Simulation summary

Zr-Ag-Ni-In compound Zr2AgNi3In2 (space group P-4m2, No. 115); SOGGA11; atomic volume: 17.5 Å3/atom
Sr2HfZrSb4 (space group P2/m); PET-MAD-S 1.6 (machine-learned potential); atomic volume: 30.1 Å3/atom
C1 Ge13 Si2 (space group P3m1, No. 156), -1% equibiaxial strain in (0001); GFN1-xTB (tight binding); atomic volume: 22.3 Å3/atom
Bi1 K4 Na2 P1 (space group P-6m2, No. 187); PET-MAD-S 1.6 (machine-learned potential); atomic volume: 34.9 Å3/atom
Ag2ZnSnS4 (silver zinc tin sulfide) (space group P2, No. 3); r2SCAN; atomic volume: 23.3 Å3/atom
Nb-Au compound Nb6Au7 (space group R-3m, No. 166); PET-OMat-S (machine-learned potential); atomic volume: 18.2 Å3/atom
Sn5CdSe6 (tin cadmium selenide) (space group C2/m, No. 12); MACE-MPA-0 (machine-learned potential); atomic volume: 27.0 Å3/atom
W2GeSi3 (space group Cm); PBEsol; atomic volume: 13.8 Å3/atom
Ti-Ta-Ir-Ru compound TiTaIrRu5 (space group Pmm2, No. 25); PET-OMat-S (machine-learned potential); atomic volume: 14.6 Å3/atom
C4H5N3O2 (space group P1, No. 1); HSE06+D3(BJ); atomic volume: 9.7 Å3/atom; vs lab value: volume 9.69 Å³/atom (105 K, diffraction)
Co-Ru-Ni compound Co6RuNi (space group Pmm2, No. 25); MACE-MPA-0 (machine-learned potential); atomic volume: 11.3 Å3/atom
UO2Br (space group Cmcm), +0.8% uniaxial strain along [100]; r²SCAN+D3(BJ); atomic volume: 20.9 Å3/atom; vs lab value: unstrained UO2Br (Cmcm): volume 20.63 Å³/atom (diffraction)
ordered Ga0.5Al0.5P (space group P3m1, No. 156), -1% equibiaxial strain in (0001); PET-MAD-S 1.6 (machine-learned potential); atomic volume: 20.1 Å3/atom
Ni-Au compound NiAu3 (space group I4/mmm, No. 139); rMS-RPBEl; atomic volume: 15.5 Å3/atom
Ca1 Se2 Te1 (space group P4mm, No. 99); PET-OMat-S (machine-learned potential); atomic volume: 28.0 Å3/atom
Lu2Cu2SrPbS6 (space group Amm2), -0.75% uniaxial strain along [100]; HSE06; atomic volume: 21.1 Å3/atom